{"compound": "GeO8Si3", "space_group": "C2, #5", "system": "-1% biaxial strain in the (001) plane", "method": "PBE", "remark": "doubtful", "directionally averaged hole effective mass (harmonic mean) [m_0]": 2.463}
{"compound": "hcp nickel", "space_group": "P63/mmc, #194", "system": "+0.8% uniaxial strain along [1-100]", "method": "PBEsol", "magnetic moment per atom [Bohr magnetons per atom]": 0.64, "measured": "unstrained Ni (fcc, Fm-3m): saturation moment per atom = 0.604 μB"}
{"compound": "AgAuPd2", "space_group": "Cmmm, #65", "method": "LDA", "D(E) averaged from about 0.2 eV below to about 0.2 eV above E_F [states/eV per atom]": 0.542, "mean carrier speed at the Fermi energy [10⁵ m/s]": 6.150}
{"compound": "As3Ga2In2P", "space_group": "R3m, #160", "method": "MACE-MPA-0 (machine-learned potential)", "formation energy [eV atom⁻¹]": -0.28}
{"compound": "GaIn2S3", "space_group": "Immm, #71", "method": "PET-MAD-S 1.6 (machine-learned potential)", "shear modulus (VRH average) [GPa]": 26.79, "polycrystalline Young's modulus (Hill) [GPa]": 67.52, "Poisson's ratio (Voigt–Reuss–Hill average)": 0.260, "longitudinal sound velocity v_l (polycrystalline) [km s⁻¹]": 4.000, "transverse elastic wave velocity in the polycrystal [km s⁻¹]": 2.277, "Debye temperature from elastic constants [K]": 272.3}
{"compound": "FeAu3", "space_group": "Pm-3m", "method": "PBEsol", "remark": "not the ground state", "crystallographic density D_x [g/cm³]": 16.80, "mean nearest-neighbour (NN) spacing [angstrom]": 2.827, "lattice parameter a [angstrom]": 3.998, "mean distance d_avg of the 12 nearest atoms from the Fe site [angstrom]": 2.827}
{"compound": "Ge3O8Sn5", "space_group": "Imm2, #44", "system": "+1.5% biaxial strain in the (001) plane", "method": "rVV10", "strain energy [meV atom⁻¹]": 3.919, "mean in-plane normal stress in the tension-positive convention [GPa]": 2.344}
{"compound": "AlGaN2", "space_group": "Pmc21, #26", "method": "PBE", "average volume per atom [Å^3/atom]": 11.2}
{"compound": "WN (tungsten mononitride)", "space_group": "P63/mmc, #194", "method": "PBE", "B_0 [GPa]": 384, "measured": "WN (P-6m2): bulk modulus = 383 GPa"}
{"compound": "MgCdZn2O4", "space_group": "Amm2", "system": "+2.4% biaxial strain in the (001) plane, other dimensions held", "method": "PBE", "lowest zone-center optical phonon frequency (negative if imaginary) [cm-1]": 63.14}
{"compound": "HfNbO8Zr2", "space_group": "P-4m2, #115", "system": "-1.5% biaxial strain in the (110) plane", "method": "PBEsol", "strain along the (110) plane normal [%]": 0.737}
{"compound": "MoO9Re2", "space_group": "Cmmm, #65", "method": "MACE-MPA-0 (machine-learned potential)", "lowest zone-center optical phonon frequency (negative if imaginary) [cm-1]": -93.29}